We ran r2SCAN meta-GGA on Hf2PdNiSi2 (R3m) and found that its calculated band gap is 0.6 eV.
When the (010) surface of Na2ZrSe3 (C2/m) (12.0 Å film) is calculated with HSE06 hybrid DFT, the calculated band gap is 1.8 eV.
We ran DFT-LDA on the (001) surface of CsHgBrI2 (P21/m) (8.2 Å film) and found that its calculated band gap is 2.3 eV.
We ran AM05 on a (110) slab of ScYN2 (I4_1/amd) (thickness t = 9.9 Å) and found that its calculated band gap is 0.7 eV.
When a (0001) slab of Nb5Ta2 (R-3m) (thickness t = 6.6 Å) is calculated with r2SCAN+SOC, the calculated band gap is 0.0 eV.
When ScSb (P63/mmc) is calculated with HSE06 hybrid DFT, the calculated band gap is 0.0 eV.
When an atomically thin sheet of Ga4TeSeS2 (Pm) (N = 3 layers) is calculated with GW (G0W0 from r2SCAN), the calculated band gap is 2.3 eV.
When a (311) slab of Sn2Ir (Fm-3m) (thickness t = 7.7 Å) is calculated with r2SCAN+SOC, the calculated band gap is 0.0 eV. When bulk Sn2Ir (Fm-3m) is measured, the band gap is 0 eV (a metal, no gap).
When a (100) slab of Ag5Se2S (Imm2) (thickness t = 10.9 Å) is calculated with HSE06 hybrid DFT, the calculated band gap is 0.0 eV.
When the (001) surface of NbPtAu (Cmcm) (9.2 Å film) is calculated with r2SCAN meta-GGA, the calculated band gap is 0.0 eV.
When a (111) slab of bcc V (thickness t = 12.0 Å) is calculated with HSE06 hybrid DFT, the calculated band gap is 0.0 eV. Experiment gives bulk V (Im-3m) a band gap of 0 eV (a metal, no gap).
We ran HSE06 hybrid DFT on TaZr3C2N2 (R-3m) and found that its calculated band gap is 0.0 eV.
We ran HSE06 hybrid DFT on a (110) slab of Zn3Au2Ni (P4/mmm) (thickness t = 8.5 Å) and found that its calculated band gap is 0.0 eV.
When GaSc2YC (P4/mmm) is calculated with HSEsol, the calculated band gap is 0.0 eV.
When a (010) slab of Ni2VGe (P2_1/m) (thickness t = 7.6 Å) is calculated with HSE06 hybrid DFT, the calculated band gap is 0.0 eV.
When a (10-10) slab of SnGe (P6_3mc) (hydrogen-terminated film, 7.5 Å thick) is calculated with r2SCAN meta-GGA, the calculated band gap is 1.0 eV.
We ran TPSS on InCs2Br3Cl2 (Cm) and found that its calculated band gap is 3.1 eV.
When AuAlS2 (C2/m) is calculated with r2SCAN meta-GGA, the calculated band gap is 2.0 eV.
When WNb3C4 (Fmm2) is calculated with HSE12, the calculated band gap is 0.0 eV.
When Ba2AuSb (Fm-3m) is calculated with HISS, the calculated band gap is 1.1 eV.
We ran r2SCAN meta-GGA on a (010) slab of PdPtSi (Amm2) (thickness t = 3.7 Å) and found that its calculated band gap is 0.0 eV.
We ran HSE06 hybrid DFT on a (100) slab of α-IrV (Cmmm) (thickness t = 11.5 Å) and found that its calculated band gap is 0.0 eV.
We ran HSE06 hybrid DFT on a (010) slab of Al2AgSrSi (Imm2) (thickness t = 6.6 Å) and found that its calculated band gap is 0.0 eV.
We ran HSE06 hybrid DFT on Hg4SSeTe2 (P-4m2) and found that its calculated band gap is 0.0 eV.